rhombohedral Sn3Ge4S3Se4 (R3m) by BEEF-vdW (remark: doubtful: it relaxed to a cell whose proportions differ from the given one's by over 8%) -> volume 26.1 Å³/atom
monoclinic SnSi2Ge4C (Pm) by GFN1-xTB (tight binding) -> volume 21.2 Å³/atom
TiMoGe2 (Imm2) by hybrid DFT (HSE06) -> volume 15.1 Å³/atom
orthorhombic Sr2ZnO3 (Immm) by DFT (PBEsol) -> volume 14.3 Å³/atom
rhombohedral PbBi2S4 (R-3m) by r2SCAN+rVV10 -> volume 26.1 Å³/atom; vs expt.: PbBi2S4 (Pnma): volume = 25.03 Å³/atom (diffraction)
tetragonal SrNbNO2 (I4cm), +1% uniaxial strain along [110] by DFT (r2SCAN) -> volume 13.5 Å³/atom
tetragonal TiSi4C5 (I-4) by HSEsol -> volume 10.7 Å³/atom
trigonal TaSi2C3 (P3m1) by PET-OMAD-S (machine-learned potential) -> volume 11.6 Å³/atom
rock-salt HfN, -2.4% uniaxial strain along [111] by PET-MAD-S 1.6 (machine-learned potential) -> volume 11.5 Å³/atom; vs expt.: unstrained HfN (Fm-3m): volume = 11.53 Å³/atom (diffraction)
orthorhombic ZnZr3N (Pmmm) by DFT (PBEsol) -> volume 17.2 Å³/atom
trigonal TaMo2Si2C5 (P3m1) by DFT (LDA) -> volume 11.7 Å³/atom
KMgZnBO3Br2 (R3) by SevenNet-0 (machine-learned potential) -> volume 23.6 Å³/atom
orthorhombic Ge2Sn5Si (Cmm2), +1.5% biaxial strain in the (001) plane by hybrid DFT (HSE06) -> volume 32.1 Å³/atom
monoclinic Al2SiGeP2 (Cm) by MACE-MPA-0 (machine-learned potential) -> volume 21.4 Å³/atom
Mg2ZnN2 (I4/mmm) by DFT (r2SCAN) -> volume 11.9 Å³/atom
hexagonal BaNi2Cu3 (P6/mmm) by DFT (LDA) -> volume 14.6 Å³/atom